Calculations on CHf2N3Ti2 [Pmm2] with rSCAN yield a D(E) averaged from about 0.2 eV below to about 0.2 eV above EF of 0.364 states/eV per atom.

Calculations on Ni4AgAuSn2 [P4/mmm] with GGA-PBE yield a D(E) averaged from about 0.2 eV below to about 0.2 eV above EF of 0.555 states/eV per atom.

With r2SCAN meta-GGA, we obtain for NbO2 [I41/amd] a D(E) averaged from about 0.2 eV below to about 0.2 eV above EF of 0.246 states/eV per atom.

With GGA-PBE, we obtain for ordered TiSi0.5Ge1.5 [C2] (-1% uniaxial deformation along [001]) a D(E) averaged from about 0.2 eV below to about 0.2 eV above EF of 0.363 states/eV per atom, a strain energy per atom of 1.379 meV atom⁻¹ and a uniaxial stress σ (positive in tension) of -2.562 GPa.

Calculations on AlCo [P213] ((111) biaxial strain, ε = +1.5%) with GGA-PBE yield a D(E) averaged from about 0.2 eV below to about 0.2 eV above EF of 0.799 states/eV per atom.

With GGA-PBE, we obtain for Ti3AlB [Pm-3m] a D(E) averaged from about 0.2 eV below to about 0.2 eV above EF of 0.614 states/eV per atom.

With GGA-PBE, we obtain for Ca2N [R-3m] a D(E) averaged from about 0.2 eV below to about 0.2 eV above EF of 0.305 states/eV per atom, a mean magnitude of the group velocity on the Fermi surface of 4.565 10⁵ m/s, a ħω_p (directional average) of 2.652 eV, an in-plane Drude plasma frequency of 3.181 eV, a free-carrier plasma energy in the c direction of 0.925 eV and a ρ × λ (directional average) of 32.30 10⁻¹⁶ Ω m². Experiment gives it a plasma energy of 2.78 eV (Drude-Lorentz fit to reflectivity).

Calculations on B2 LuMg [Pm-3m] with GGA-PBEsol yield a D(E) averaged from about 0.2 eV below to about 0.2 eV above EF of 1.115 states/eV per atom and a mean magnitude of the group velocity on the Fermi surface of 3.936 10⁵ m/s.

With GGA-PBE, we obtain for AlCu [P-6m2] (+1% uniaxial deformation along [1-100]) a D(E) averaged from about 0.2 eV below to about 0.2 eV above EF of 0.243 states/eV per atom, a mean magnitude of the group velocity on the Fermi surface of 8.475 10⁵ m/s, a strain energy per atom of 0.404 meV atom⁻¹ and a uniaxial stress σ (positive in tension) of 0.945 GPa.

With GFN1-xTB (tight binding), we obtain for Nb2Se3 [P21/m] (-1.2% uniaxial deformation along [100]) a D(E) averaged from about 0.2 eV below to about 0.2 eV above EF of 0.941 states/eV per atom, a strain energy per atom of 0.902 meV atom⁻¹ and a uniaxial stress σ (positive in tension) of -1.324 GPa.

Calculations on hcp Ni [P63/mmc] with SCAN yield a D(E) averaged from about 0.2 eV below to about 0.2 eV above EF of 1.081 states/eV per atom, a spin polarization near the Fermi level of -74.18 %, a maximum atom-resolved spin moment of 0.819 Bohr magnetons and an E − E_fcc of 51.99 meV atom⁻¹. Experiment gives Ni (Fm-3m) an ordered moment of 0.62 μB (for Ni, neutron scattering).

Calculations on N2TaV [Pmm2] with GGA-PBEsol yield a D(E) averaged from about 0.2 eV below to about 0.2 eV above EF of 0.099 states/eV per atom, a Voigt–Reuss–Hill shear modulus of 254.1 GPa, a Young's modulus (Voigt–Reuss–Hill average) of 613.1 GPa, a polycrystalline Poisson's ratio ν (Hill average) of 0.206, a longitudinal wave speed cL in a polycrystal of 7.812 km s⁻¹ and a shear sound speed (polycrystalline) of 4.752 km s⁻¹.

Calculations on ordered Ba0.5Ca0.5NbO3 [P4/mmm] (+2.25% uniaxial deformation along [100]) with GGA-PBEsol yield a D(E) averaged from about 0.2 eV below to about 0.2 eV above EF of 0.243 states/eV per atom, a strain energy per atom of 5.195 meV atom⁻¹ and a uniaxial stress σ (positive in tension) of 5.742 GPa.

Calculations on HfWN2 [P4/mmm] with r2SCAN meta-GGA yield a D(E) averaged from about 0.2 eV below to about 0.2 eV above EF of 0.492 states/eV per atom and a mean magnitude of the group velocity on the Fermi surface of 6.113 10⁵ m/s.

Calculations on Pt4SiGe3 [Pm] with GGA-PBEsol yield a D(E) averaged from about 0.2 eV below to about 0.2 eV above EF of 0.458 states/eV per atom.

With GGA-PBEsol, we obtain for Bi2P2Se3 [R-3m] a D(E) averaged from about 0.2 eV below to about 0.2 eV above EF of 0.270 states/eV per atom.

With PW91, we obtain for ordered TiTe0.25S0.75 [P-6m2] a D(E) averaged from about 0.2 eV below to about 0.2 eV above EF of 0.668 states/eV per atom.

Calculations on AuPdSb4Sn4 [C222] with LAK yield a D(E) averaged from about 0.2 eV below to about 0.2 eV above EF of 0.445 states/eV per atom.

Calculations on AgNiPt2 [P4/mmm] (lattice parameters set to NiAgCu2 values) with GGA-PBE yield a D(E) averaged from about 0.2 eV below to about 0.2 eV above EF of 1.019 states/eV per atom, a spin polarization near the Fermi level of -3.24 %, a maximum atom-resolved spin moment of 0.453 Bohr magnetons, a ħω_p (directional average) of 6.553 eV, an in-plane Drude plasma frequency of 6.777 eV and a free-carrier plasma energy in the c direction of 6.079 eV.

Calculations on BaCaO4V [I4mm] (under biaxial strain of +3% in the (100) plane, other dimensions fixed) with GGA-PBEsol (remark: doubtful: the k-mesh, or the interpolation on it, may be too coarse) yield a D(E) averaged from about 0.2 eV below to about 0.2 eV above EF of 0.439 states/eV per atom.

Calculations on ordered NbAs0.5P0.5 [Imm2] ((001) biaxial strain, ε = -2.25%) with LAK yield a D(E) averaged from about 0.2 eV below to about 0.2 eV above EF of 0.146 states/eV per atom.

With WC, we obtain for ordered In0.5Ga1.5NAs [Pm] ((001) biaxial strain, ε = +1.5%) a D(E) averaged from about 0.2 eV below to about 0.2 eV above EF of 0.105 states/eV per atom, a strain energy per atom of 4.254 meV atom⁻¹ and a ⟨σ∥⟩ (tension positive) of 2.494 GPa.

Calculations on Ge4PtSe2Te3 [Cm] with LAK yield a D(E) averaged from about 0.2 eV below to about 0.2 eV above EF of 0.499 states/eV per atom.

Calculations on Pd2Ni2GeSi3 [Pm] with vdW-DF-cx yield a D(E) averaged from about 0.2 eV below to about 0.2 eV above EF of 0.342 states/eV per atom.